tetragonal CdP2, geometry optimized at the r²SCAN-D4 level by r²SCAN (remark: of the electrons alone, at long wavelengths) => refraction index 2.99, birefringence δ 0.0952; vs experiment: refractive index = 3.422 (single crystal, at 632.8 nm, in the basal plane, 293 K)
demicheleite-(Cl) (BiSCl), geometry: r2SCAN-rVV10 by G₀W₀@r²SCAN, plus r²SCAN's shift by spin-orbit coupling => theoretical lowest direct bandgap 2.26 eV; vs experiment: band gap = 1.89 eV (SbSI type)
Mn2BiO5 (Pbam, #55) by r²SCAN => ν (polycrystalline) 0.281, C11 164 GPa, C12 106 GPa, C13 86.2 GPa, C33 285 GPa, C66 71.5 GPa
Ti5Ge3 (P63/mcm, #193) by r²SCANh => spin moment at the Ti site 0.00 Bohr magnetons
chalcopyrite CuInSe2 (I-42d) by vdW-DF3-opt2 => polycrystalline shear modulus G 20.5 GPa, Young's modulus (isotropic average) 55.0 GPa, ν (polycrystalline) 0.341, C11 73.4 GPa, C12 49.7 GPa, C13 49.8 GPa; vs experiment: shear modulus = 21.81 GPa (polycrystal, 295 K, from pulse-echo speeds of sound), Young's modulus = 58.94 GPa (polycrystal, 295 K, from pulse-echo speeds of sound), Poisson's ratio = 0.35 (polycrystal, 295 K, from pulse-echo speeds of sound)
cubic TiSrO3 by RPBE (remark: without LO-TO splitting) => ω_max(Γ) 490 cm-1; vs experiment: highest zone-centre phonon = 546 cm⁻¹ (cubic perovskite, earlier experimental reports)
spinel LiTi2O4 (Fd-3m) by vdW-DF2 (remark: the same as without the splitting, since it is a metal in vdW-DF2) => maximum Gamma-point phonon wavenumber with the LO-TO correction 603 cm-1
hexagonal GaInO3 (P63/mmc, #194) by LAK => lattice constant a 3.355 Å, unit cell dimension c 12.133 Å; vs experiment: a = 3.31, c = 12.039 Å (diffraction)